PET-OMAD-S (machine-learned potential) run on Ga4PAs2Sb (R3m) finished: shear modulus (Hill average) = 35.22 GPa, Young's modulus (Hill average) = 88.82 GPa, elastic constant C11 = 112.8 GPa, elastic constant C12 = 36.89 GPa, elastic constant C13 = 32.57 GPa, elastic constant C33 = 128.1 GPa
DFT-PBE run on LaBiAl2O6 (R32), -0.75% biaxial strain parallel to (0001) finished: volume = 11.0 Å³ per atom
GW (G0W0@PBE) run on zinc-blende ZnSe (F-43m), +1% biaxial strain in the (001) plane finished: theoretical smallest direct gap = 2.268 eV; vs experimental value: unstrained ZnSe (cubic, F-43m): band gap = 2.67 eV (300 K)
HSE06@PBE run on Ge2SSe (Pmn2_1) finished: theoretical smallest direct gap = 1.690 eV; vs experimental value: Ge2SSe (alloy, Pnma): smallest direct gap = 1.38 eV (polarised absorption and photoreflectance)
DFT (LDA) run on Sc3InN4 (C2/m) finished: electron effective mass = 0.48 electron masses
DFT-PBEsol run on Li2MgC2O6 (R-3) (remark: doubtful) finished: electron effective mass = 1.84 electron masses
DFT (LDA) run on CoNi3Ge4 (R3), using the CoNi3Si4 cell parameters finished: density of states at the Fermi level = 0.414 states/eV per atom
DFT-PBE run on GaAlAs2 (P3m1) (remark: without LO-TO splitting) finished: highest zone-center phonon = 357 cm⁻¹
DFT-PBEsol run on NiW2 (Fm-3m) finished: formation energy = 0.81 eV per atom
PET-OMAD-S (machine-learned potential) run on Cu2NI (I-4m2), external pressure of 4 GPa finished: volume = 18.5 Å³ per atom
DFT-PBEsol run on SiGe9 (Imm2), -1.5% biaxial strain parallel to (100) finished: longest distance from Si to its first shell of neighbours = 2.415 Å, strain normal to the (100) plane = 0.773 %
GW (G0W0@PBE) run on Al2PAs (R3m), -1.5% uniaxial strain along [1-100] finished: theoretical band gap = 1.88 eV